RhCoCr4 (F-43m), 1/1 superlattice | AM05 (remark: doubtful: it includes the strain energy of another functional's geometry) | heat of formation 0.14 eV per atom
Zr6PtPd (Pm-3) | DFT-r2SCAN | heat of formation -0.46 eV per atom
PtIrCaSiGe (P21/m), 2/2 superlattice | DFT-r2SCAN | atomic volume 17.6 A^3/atom
HfPd (P4/nmm) | MN12-SX (remark: doubtful: the average over energy may be far from the value at the Fermi level itself, and can even change the other way) | electronic DOS in a window of about ±0.4 eV centered on the Fermi energy 0.614 states/eV per atom
Ta2Te2Se3S3 (Pm), 1/1 superlattice | DFT-HSE06 | calculated bandgap energy 0.00 eV
Zn4RhCoMn2 (P4/mmm), 1/1 superlattice | DFT-PBEsol | electronic DOS in a window of about ±0.4 eV centered on the Fermi energy 0.652 states/eV per atom | spin polarization near the Fermi level -47.44 % | maximum site-projected spin moment 3.441 μ_B | magnetocrystalline anisotropy energy (positive for an easy axis) 0.018 meV/atom | MAE per unit volume (positive for easy-axis anisotropy) 0.221 MJ/m³ | M_orb for the most magnetic atomic species 0.017 μ_B
NbS2H (R3m) | SCAN+rVV10 | calculated bandgap energy 1.93 eV
SiSe2 (I-42d) | DFT-PBEsol | atomic volume 25.4 A^3/atom; vs experiment: SiSe2 (Ibam): volume = 28.25 Å³/atom (diffraction)